Formula	Space group	Functional	Remark	Result	measured
chalcopyrite magnesium silicon arsenide	-	G0W0 with the Wannier-Mott model (from r2SCAN)	with the binding by the Wannier-Mott model	calculated optical gap by G0W0 and the Bethe-Salpeter equation 2.09 eV	optical gap = 1.83 eV (at an unstated temperature)
tetragonal ordered Ge0.5Si0.5O2	No. 82	G0W0 with the Bethe-Salpeter equation (from r2SCAN)	-	calculated optical gap by G0W0 and the Bethe-Salpeter equation 7.30 eV; energy of the lowest direct exciton by G0W0 and the Bethe-Salpeter equation 7.37 eV; calculated binding energy of the exciton that the optical gap counts 1.32 eV	-
rhombohedral ordered Mg0.8Zn0.2Se	No. 160	G0W0 with the Wannier-Mott model (from r2SCAN)	with the binding by the Wannier-Mott model	calculated optical gap by G0W0 and the Bethe-Salpeter equation 3.51 eV; energy of the lowest direct exciton by G0W0 and the Bethe-Salpeter equation 3.51 eV	-
cubic ordered Mg0.25Cd0.75S	No. 215	G0W0 with the Wannier-Mott model (from r2SCAN)	with the binding by the Wannier-Mott model	calculated optical gap by G0W0 and the Bethe-Salpeter equation 2.99 eV; energy of the lowest direct exciton by G0W0 and the Bethe-Salpeter equation 2.99 eV	-